r2SCAN run on tetragonal Bi2 Pb1 Zn1 (space group #122) finished: formation energy = 0.09 eV per atom
rMS-RPBEl run on cubic Cr1 Ta3 (space group #223), on the lattice of Mo3Cr finished: magnetic moment = 0.33 μB per atom
LDA run on trigonal B2 Ga1 N2 P1 (space group #156) finished: volume per atom = 10.3 A^3/atom
PET-OMAD-S (machine-learned potential) run on sanmartinite (zinc tungsten oxide) finished: volume per atom = 10.9 A^3/atom; vs experimental value: volume 11.03 Å³/atom (diffraction)
PET-MAD-S 1.6 (machine-learned potential) run on cubic Hf1 Li1 Pb1 Rh1 (space group #216) finished: Hill shear modulus = 40.20 GPa, modulus of elasticity (Hill average) = 108.4 GPa, single-crystal elastic constant C11 = 150.1 GPa, single-crystal elastic constant C12 = 103.0 GPa, single-crystal elastic constant C44 = 57.54 GPa, VRH Poisson's ratio = 0.348
r2SCAN run on InGa6P7 (space group I-4m2), on the lattice of InGa6As7 finished: mean nearest-neighbour distance = 2.471 Å, P-site bond length averaged over the 4 nearest neighbours = 2.482 Å
PET-OMAD-S (machine-learned potential) run on orthorhombic Ag1 Au1 Ca1 Sr1 (space group #38) finished: min. optical phonon freq. at Γ (imag. as negative) = 72.46 cm^-1
PET-OMAD-S (machine-learned potential) run on MgYAu2Cd2 (space group P-3m1) finished: min. optical phonon freq. at Γ (imag. as negative) = 49.60 cm^-1
PET-MAD-S 1.6 (machine-learned potential) run on Rb2NbSeBr3Cl2 (space group Fmm2) finished: formation energy = -1.66 eV per atom
r2SCAN+D3(BJ) run on BaBi2O4 (space group C2/m), at 6 GPa finished: longest Bi–X distance (X = first-shell neighbor) = 2.298 Å, change in cell volume = -12.54 %
r2SCAN run on In2Ga2NAs3 (space group R3m) finished: mass density = 5.579 g/cm³, mean nearest-neighbour distance = 2.365 Å, a-axis length = 3.981 Å, lattice parameter c = 39.54 Å, N-site bond length averaged over the 4 nearest neighbours = 2.296 Å
rev-vdW-DF2 run on cubic Ge2 Si1 (space group #225) finished: volume per atom = 20.8 A^3/atom
HSE06 run on orthorhombic magnesium orthovanadate (space group #64), +2.4% uniaxial strain along [001] finished: computed electronic band gap = 4.95 eV; vs experimental value: unstrained Mg3V2O8 (Cmce): optical gap 3.85 eV (fundamental absorption boundary, optical absorption)
r2SCAN run on orthorhombic Br1 Cl5 Ge1 K1 Tl1 (space group #44) finished: formation energy = -1.32 eV per atom
r2SCAN run on Hg2SeTe (space group Pmc21) finished: computed electronic band gap = 0.00 eV
HSE06 run on HgBe3Se4 (space group P-43m) finished: formation energy = -0.69 eV per atom
PET-OMAD-S (machine-learned potential) run on PbMgSSe (space group P-4m2) finished: formation energy = -0.76 eV per atom
optPBE-vdW run on monoclinic Ba1 Hf1 Sb2 (space group #12) finished: volume per atom = 32.7 A^3/atom
r2SCAN run on CoNiB2 (space group Amm2) finished: volume per atom = 7.8 A^3/atom
HISS run on SrSc2O4 (space group Fd-3m) finished: computed direct gap E_g,dir = 6.622 eV
PET-MAD-S 1.6 (machine-learned potential) run on monoclinic Ac1 Cs2 La1 S4 (space group #10) finished: volume per atom = 33.4 A^3/atom
HSE06 run on rhombohedral Ca1 Cu4 P2 (space group #166), +1% biaxial strain in the (0001) plane finished: volume per atom = 15.3 A^3/atom
LDA run on trigonal As1 In6 P3 Sb2 (space group #156) finished: volume per atom = 28.2 A^3/atom
PET-MAD-S 1.6+D3(BJ) (machine-learned potential) run on rhombohedral ordered MgS0.2Se0.2Te0.6 (space group #160), -0.8% uniaxial strain along [0001] finished: volume per atom = 29.1 A^3/atom
LDA (VWN) run on cubic Ge1 Ta1 Ti2 (space group #225), on the lattice of Ti2TaSn finished: D(E) averaged from about 0.2 eV below to about 0.2 eV above E_F = 0.815 states/eV per atom, Fermi-surface average of v_F = 3.071 10⁵ m/s
HSE06 run on monoclinic Co1 Nb10 Rh1 (space group #12), +3% biaxial strain in the (100) plane finished: volume per atom = 17.2 A^3/atom
r2SCAN run on 2H-copper(I) aluminate (space group #194), +2% biaxial strain in the (11-20) plane finished: min. optical phonon freq. at Γ (imag. as negative) = 84.69 cm^-1, direction-averaged lattice contribution to the thermal conductivity at 300 K = 48.80 W/m-K, lattice thermal conductivity perpendicular to the c axis at 300 K = 42.53 W/m-K, lattice thermal conductivity κ_L along c at 300 K = 61.34 W/m-K, average lattice thermal conductivity of the isotopically pure crystal at 300 K = 49.47 W/m-K; vs experimental value: unstrained CuAlO2 (delafossite, R-3m): thermal conductivity 3.5 W/(m K) (298 K, bulk material), thermal conductivity 3.5 W/(m K) (298 K)
r2SCAN+rVV10 run on monoclinic Cd2 Hf1 O4 (space group #12), +2.25% biaxial strain in the (001) plane finished: total energy per atom referenced to zero strain = 6.058 meV per atom, mean in-plane normal stress in the tension-positive convention = 3.148 GPa
HSE06 run on zinc-blende Sn0.5Ge0.5, -0.75% biaxial strain in the (110) plane finished: D(E) averaged from about 0.2 eV below to about 0.2 eV above E_F = 0.004 states/eV per atom
BLYP run on orthorhombic Au1 In1 Ni1 (space group #74) finished: volume per atom = 20.4 A^3/atom
r2SCAN+D3(BJ) run on hexagonal Cl2 H1 La1 (space group #194) finished: computed direct gap E_g,dir = 4.845 eV
rVV10 run on rhombohedral Br1 H3 S1 (space group #160), +3% uniaxial strain along [1-100], other dimensions held finished: total energy per atom referenced to zero strain = 1.407 meV per atom, σ (uniaxial, tension positive) = 1.121 GPa